Simulation summary

At the DFT (PBEsol) level, Sn2GeSi (space group P-4m2) (ε_biax = -0.5% in the (001) plane) shows an atomic volume of 28 Å3/atom. According to DFT (PBE), HfSnSe4 (space group Cmmm) has an atomic volume of 28 Å3/atom. At the SevenNet-l3i5+D3(BJ) (machine-learned potential) level, GeSiO4 (space group Fmmm) (at 6 GPa) shows an atomic volume of 19 Å3/atom. According to r2SCAN+rVV10, gray arsenic (uniaxial [1-100] strain of +2.4%) has an atomic volume of 22 Å3/atom. In experiments on unstrained As (R-3m), the volume is 21.52 Å³/atom (299 K, diffraction). At the r2SCAN+D3(BJ) level, 2H delafossite copper indium oxide (ε_biax = +3.6% in the (0001) plane) shows an atomic volume of 14 Å3/atom. Experimentally, unstrained CuInO2 (R-3m) has a volume of 13.60 Å³/atom (diffraction). At the DFT (PBEsol) level, YSc2F9 (space group Cmmm) shows an atomic volume of 18 Å3/atom. At the MACE-MPA-0+D3(BJ) (machine-learned potential) level, 2H-stannic sulfide (space group P-3m1) shows an atomic volume of 22 Å3/atom. According to DFT (PBEsol), CsYO2 (space group P63/mmc) has an atomic volume of 18 Å3/atom.